Calculated properties

Crystal, Space group, System, Method, Calculated lowest direct bandgap [eV], expt.
AlGa₃As₄, "R3m, No. 160", -, HSE06, 1.590, "Ga0.75Al0.25As (alloy, F-43m): band gap = 1.81 eV (film, 300 K, direct, reflectivity)"
Al₃P₂As, "P3m1, No. 156", -, GW (G0W0@PBE), 2.633, -
In₄P₃As, "Pm, No. 6", -, HSE06@PBE, 1.037, -
Mo₃WS₈, "Imm2, No. 44", -, LDA, 1.462, -
AlGa₃O₆, "R3, No. 146", biaxially strained by +0.8% in the (0001) plane, PBEsol, 3.394, "Al0.5Ga1.5O3 (alloy, monoclinic beta, C2/m): band gap = 5.15 eV (film, XPS energy loss onset)"
Zn₄S₃O, "Cm, No. 8", -, PBE, 0.805, -
zinc-blende SiGe, -, -, HSE06, 2.519, -
WS₂, -, freestanding sheet, revPBE, 1.760, -
Cd5ZnSSe5, Cm, +2.4% uniaxial strain along [010], PBEsol+D3(BJ)+SOC, 0.414, -
Al₂InSb₃, "I4̄m2, No. 119", -, PBE0, 2.044, -
alpha-quartz SiO₂, "P3₂21, No. 154", biaxially strained by -1% in the (0001) plane, PBEsol, 6.023, "unstrained SiO2 (P42/mnm): optical gap = 8.75 eV (single crystal, 290 K, optical absorption threshold)"
NaCl-type NaBr, -, -, PBEsol+SOC, 3.904, "band gap = 7.5 eV (NaCl structure, approximate value)"